Computed values

Task: estimate the DFT (PBEsol) result for cubic Hf-Zr compound HfZr (Pm-3m, cubic).
Answer: volume per atom 21.5 A^3/atom

Task: estimate the DFT (r2SCAN) result for orthorhombic HfTiSi2 (hafnium titanium silicide) (Pmc21, orthorhombic) (under uniaxial strain of +2.4% in the [100] direction).
Answer: N(E) within ~0.2 eV of EF 0.238 states/eV per atom

Q: What does DFT (PBEsol) give for Zn2Sc3AlO8 (R-3m) (+1% biaxial strain in the (0001) plane)?
A: The volume per atom is 11.4 A^3/atom.

Q: What does SevenNet-0 (machine-learned potential) give for rock salt lead monoselenide?
A: The volume per atom is 30.1 A^3/atom.
In the lab, PbSe (Fm-3m) shows a volume of 28.67 Å³/atom (298 K, diffraction).

Q: What does SevenNet-l3i5 (machine-learned potential) give for tetragonal YTiAl2O6 (yttrium titanium aluminum oxide) (I-42m, tetragonal)?
A: The formation energy per atom is -2.93 eV/atom.

Q: What does DFT (PBEsol) give for Li4NH (I41/a) (-2% biaxial strain in the (100) plane)?
A: The lattice constant c is 9.616 Å, the crystallographic density Dx is 1.274 g/cm^3, the mean nearest-neighbour (NN) spacing is 1.938 Å, the min. Li–1NN distance is 1.906 Å and the maximum first-shell Li–neighbour separation r_max is 2.181 Å.
Experimentally, unstrained Li4NH (tetragonal low-temperature phase, I41/a) has a = 4.886, c = 9.918 Å (298 K, powder XRD).

Task: estimate the r2SCAN+D3(BJ) result for monoclinic InSb3Te6 (Cm, monoclinic) (sheared by +3.6% between the [001] and [010] axes).
Answer: E_strained − E_unstrained 2.732 meV atom⁻¹ and shear stress σs 0.749 GPa

Task: estimate the PBE+D3(BJ) result for tetragonal Pd3Bi2AlBr2 (palladium bismuth aluminum bromide) (I-4m2, tetragonal).
Answer: crystallographic density Dx 8.395 g/cm^3, mean nearest-neighbour (NN) spacing 2.766 Å, a-axis length 3.653 Å, lattice constant c 27.39 Å and average of the 2 shortest interatomic distances from the Br site 2.914 Å

Q: What does DFT (PBEsol) give for monoclinic PtIr3GeSi3 (Pm, monoclinic) (under uniaxial strain of +2.4% in the [010] direction)?
A: The volume per atom is 14.7 A^3/atom.

Task: estimate the GW (G0W0 from PBE) result for cubic beryllium selenide (BeSe) (F-43m, cubic) (at the lattice parameters of BeS).
Answer: calculated lowest direct band-gap energy E_dir 6.317 eV
Experimentally, unstrained BeSe (zincblende, F-43m) has a smallest direct gap of 5.5 eV (direct gap at zone centre).

Task: estimate the DFT (r2SCAN) result for monoclinic Sn3Ge5 (tin germanide) (Pm, monoclinic).
Answer: volume per atom 27.3 A^3/atom

Q: What does PBE+U give for BaNiFeF7 (C2)?
A: The formation energy per atom is -3.05 eV/atom.

Q: What does DFT (PBE) give for trigonal CrMoC (chromium molybdenum carbide) (P3m1, trigonal)?
A: The crystallographic density Dx is 7.875 g/cm^3, the mean nearest-neighbour (NN) spacing is 2.018 Å, the a-axis length is 2.953 Å, the lattice constant c is 4.465 Å and the average of the 3 shortest interatomic distances from the Cr site is 1.970 Å.

Q: What does PET-MAD-S 1.6+D3(BJ) (machine-learned potential) give for hexagonal TiSiC2 (P63mc, hexagonal)?
A: The Hill-averaged shear modulus GH is 93.38 GPa, the VRH-averaged elastic modulus E is 240.1 GPa, the C11 is 344.9 GPa, the C12 is 115.5 GPa, the C13 is 124.0 GPa and the C33 is 271.6 GPa.

Task: estimate the r2SCAN+D3(BJ) result for Li2Bi2SO3 (Imm2).
Answer: mh* (harmonic average over directions) 1.001 m0

Task: estimate the DFT (r2SCAN) result for LuLaRu6Si4 (P6/mmm) (-2% biaxial strain in the (0001) plane).
Answer: a-axis length 5.462 Å, lattice constant c 7.350 Å, crystallographic density Dx 9.030 g/cm^3, mean nearest-neighbour (NN) spacing 2.535 Å, min. Si–1NN distance 2.404 Å and maximum first-shell Si–neighbour separation r_max 2.439 Å